Computed values

At the r2SCANh level, BaMgF4 in Cmc21 shows a calculated direct band gap of 9.08 eV. In experiments on it, the optical gap is 9.5 eV (absorption onset from transmission and excitation spectra). According to r2SCAN+D3, CuCd(SeO3)2 in P21/c has a length of lattice vector a of 7.483 Å, a b lattice parameter of 10.328 Å, a c-axis lattice parameter of 7.235 Å and a β of 93.61 deg. According to PBE+D3, skutterudite CoAs3 has a stiffness matrix element C33 of 265 GPa, a stiffness matrix element C44 of 81.5 GPa and a stiffness matrix element C66 of 81.5 GPa. According to HSE06, corrected for spin-orbit coupling, Hg3AsS4Br in P63mc has a calculated energy gap of 2.52 eV. Measurements on it find a band gap of 2.43 eV (optical absorption). According to revPBE, B2 GdRh has a speed of sound for longitudinal waves of 3.65 km s⁻¹, a transverse sound velocity of 1.69 km s⁻¹ and a Debye temp. of 205 K. Measurements on it find a Debye temperature of 198 K (CsCl type, polycrystal, calorimetric, heat pulse calorimetry). According to r2SCAN0, c-BP has a G (polycrystalline average) of 182 GPa, an orientation-averaged Young's modulus of 408 GPa, an orientation-averaged Poisson's ratio of 0.118, a stiffness matrix element C11 of 379 GPa, a stiffness matrix element C12 of 77.4 GPa and a stiffness matrix element C13 of 77.4 GPa. When it is measured, the shear modulus is 136 GPa, the Young's modulus is 324 GPa, the Poisson's ratio is 0.19, the C11 is 315 GPa (zincblende) and the C12 is 100 GPa (zincblende, 298 K, Brillouin scattering). At the SCAN level, H3PO4 in P21/c shows a cell volume per atom of 9.8 Å³ per atom. Experimentally, it has a volume of 10.06 Å³/atom (295 K, diffraction). According to RPBE, Zn3In2S6 in P3m1 has a length of lattice vector a of 3.960 Å and a c-axis lattice parameter of 18.831 Å. In experiments on it, a = 3.87, c = 18.9 Å (X-ray diffraction). At the HLE17 level, CsYHgSe3 in Cmcm (at the r2SCAN+rVV10 geometry) shows a calculated direct band gap of 2.07 eV. In the lab, CsYHgSe3 (Cmcm) shows an optical gap of 2.54 eV (orthorhombic, single crystal, (001) face). At the optB86b-vdW level, corundum-type Rh2O3 shows an E_form of -0.83 eV/atom. Experiment gives Rh2O3 (phase not stated) a formation enthalpy of -382.39 kJ/mol (298 K). According to HSE06, KFeO2 in Pbca has an E_form of -1.78 eV/atom. As measured, KFeO2 (Pbca) has a formation enthalpy of -691 kJ/mol (298 K, thermochemical tables). According to PBEsol, marcasite-type RuSb2 in Pnnm has an E_form of -0.25 eV/atom. Experiment gives RuSb2 (Pnnm) a formation enthalpy of -50.4 kJ/mol (give or take 0.016, by direct synthesis calorimetry). According to r2SCAN+D4, Hf5Sn3 in P63/mcm has a length of lattice vector a of 8.393 Å and a c-axis lattice parameter of 5.693 Å. As measured, Hf5Sn3 (P63/mcm) has a = 8.366, c = 5.708 Å (powder X-ray diffraction). According to RPBE, rock-salt CaO has a length of lattice vector a of 4.889 Å. Experimentally, it has a = 4.81 Å (powder, X-ray diffraction). According to r2SCAN+D4, alpha-VIr in Cmmm has a length of lattice vector a of 5.730 Å, a b lattice parameter of 6.706 Å and a c-axis lattice parameter of 2.804 Å. Experimentally, VIr (Cmmm) has a = 5.791, b = 6.756, c = 2.796 Å (diffraction, on the paper's own axes). At the r2SCAN level, MnPt in P4/mmm shows a length of lattice vector a of 2.834 Å and a c-axis lattice parameter of 3.659 Å. As measured, MnPt (P4/mmm) has a = 2.726, c = 3.712 Å (diffraction). According to PBE0, PbFeO(BO3) in Pnma has a Fe spin moment of 3.99 Bohr magnetons. At the RPBE level, GdAgGe in P-62m shows a speed of sound for longitudinal waves of 3.91 km s⁻¹, a transverse sound velocity of 2.28 km s⁻¹ and a Debye temp. of 267 K. According to PBE+D3, cubic Laves phase GdAl2 has a Gd spin moment of 7.17 Bohr magnetons. According to LDA, tetradymite-type Sb2Te2Se in R-3m has a length of lattice vector a of 4.156 Å and a c-axis lattice parameter of 29.072 Å. As measured, it has a = 4.178, c = 29.896 Å (rhombohedral tetradymite, 300 K, hexagonal setting, powder XRD). At the rev-vdW-DF2 level, cubic AlN in F-43m shows an E_form of -1.55 eV/atom. When AlN (P63mc) is measured, the formation enthalpy is -318 kJ/mol (298 K, Kubaschewski thermochemical tables). At the revPBE level, Sr2(VO)3(SeO3)5 in Pnma (remark: it relaxed far from the starting structure) shows an E_form of -1.54 eV/atom. According to SCAN, chalcopyrite AgGaS2 in I-42d has a cell volume per atom of 21.4 Å³ per atom. As measured, it has a volume of 21.30 Å³/atom (diffraction). At the SCAN level, zinc-blende CdTe in F-43m shows a long-wavelength transverse optical (TO) phonon frequency of 136 cm-1. Measurements on it find a zone-centre TO phonon of 140 cm⁻¹ (single crystal, 293 K, polished on pitch, infrared reflectivity). According to BEEF-vdW, B1 BaS has a stiffness matrix element C33 of 87.6 GPa, a stiffness matrix element C44 of 18.5 GPa and a stiffness matrix element C66 of 18.5 GPa. At the PBE level, galenobismutite (PbBi2S4) (remark: it relaxed far from the starting structure) shows a calculated energy gap of 1.07 eV. According to LAK, γ-Ag2WO4 in Fd-3m has a calculated direct band gap of 2.26 eV. In the lab, it shows a band gap of 3.21 eV (powder, diffuse reflectance). At the PBE+D3 level, NdPt2 in Fd-3m shows a length of lattice vector a of 7.719 Å. When it is measured, a = 7.694 Å (diffraction). At the PBE level, hexagonal MnPtGa in P63/mmc shows a length of lattice vector a of 4.347 Å and a c-axis lattice parameter of 5.534 Å. In experiments on it, a = 4.328, c = 5.576 Å (diffraction). According to r2SCAN+D4, BaMn2As2 in I4/mmm has an E_form of -0.99 eV/atom. At the rev-vdW-DF2 level, alpha-SbO2 shows a cell volume per atom of 13.3 Å³ per atom. Experiment gives it a volume of 12.81 Å³/atom (diffraction). At the r2SCAN+D3 level, RbTbSe2 in R-3m shows a cell volume per atom of 30.3 Å³ per atom. When RbTbSe2 (R-3m) is measured, the volume is 30.37 Å³/atom (153 K, diffraction).